First-principles data

Within DFT-PBE, the (11-20) face of BAlP2 in R3m, rhombohedral (t_film = 5.3 Å) is found to have an ionization potential (IP) of 4.60 eV.
Within DFT-r2SCAN, SnPb3Ge4Si4 in Cm, monoclinic is found to have an E_form of 0.21 eV atom⁻¹.
A Se_P center (next to 3 Al and 1 Ga) in GaAlP2 in P3m1, trigonal (1/18 substitution) was studied in DFT-PBEsol, where its lattice constant a equals 3.856 angstrom, its c-axis length equals 6.356 angstrom, its average distance from the dopant site to its 4 nearest neighbors equals 2.520 angstrom and its change in cell volume per atom equals 0.877 %.
A V_S^0 center (site 2 of 5) in Cd6S5Se in P3m1, trigonal (36-atom simulation cell) was studied in DFT-r2SCAN, where its mean radial shift ⟨Δr⟩ of the defect's first neighbours (negative if inward) equals -0.396 angstrom and its greatest distance moved by any host atom equals 0.702 angstrom.
Within DFT-r2SCAN, an Au_Ni center in NiFeSb in R3m, rhombohedral (1/8 substitution) is found to have a lattice constant a of 4.113 angstrom, a c-axis length of 10.44 angstrom, an average distance from the dopant site to its 8 nearest neighbors of 2.688 angstrom and a change in cell volume per atom of 3.174 %.
Within rev-vdW-DF2, In2GaSeS3 in P3m1 is found to have an E_form of -0.55 eV atom⁻¹.
Within r2SCAN+D4, a Se_Te^0 center in CdZn3SeSTe2 in Cm, monoclinic (32 atoms per supercell, pure elements as reference) is found to have a formation enthalpy of -0.59 eV.
The (111) surface of vacancy-ordered double perovskite Cs2TeCl6 in Fm-3m (6.2 Å film) was studied in DFT-r2SCAN (remark: doubtful: it includes the strain energy of another functional's geometry), where its surface energy σ equals 0.08 J m⁻².
Within DFT (LDA), a nanosheet of SnGeSe2 in Pmc2_1, orthorhombic (number of layers: 1) (remark: doubtful) is found to have a conduction band minimum below the vacuum level of 3.94 eV.
The (10-10) face of delafossite PdCoO2 (t_film = 6.6 Å) was studied in PW91, where its calculated E_gap equals 0.00 eV. Experimentally, bulk PdCoO2 (delafossite, R-3m) has a band gap of 0 eV (metallic, no gap).
Within DFT-r2SCAN, the (100) face of FeB-type zirconium monosilicide (t_film = 10.4 Å) is found to have a surface energy σ of 2.45 J m⁻².
Ba2YCu3O8 in P4/mmm was studied in DFT-PBEsol, where its DOS near EF (about ±0.4 eV) equals 0.519 states/eV per atom.
The (11-20) face of WMoN2 in P3m1, trigonal (t_film = 7.0 Å) was studied in DFT-r2SCAN (remark: doubtful: it includes the strain energy of another functional's geometry), where its surface energy σ equals 2.59 J m⁻².
Ga4TeSSe2 in P3m1, trigonal was studied in revPBE+D3, where its calculated maximum bandgap in the neighbourhood of the Fermi energy equals 0.759 eV and its calculated ε(lowest unoccupied) − ε(highest occupied) equals 0.759 eV.
Within DFT-PBEsol, the (110) face of Mg3Zn2O5 in I4/mmm, tetragonal (t_film = 4.2 Å) is found to have a surface energy σ of 0.89 J m⁻².
Within DFT-PBE, a neutral Sb interstitial in marcasite-type RuSb2 in Pnnm (24-atom cell) is found to have a calculated ε(lowest unoccupied) − ε(highest occupied) of 0.000 eV.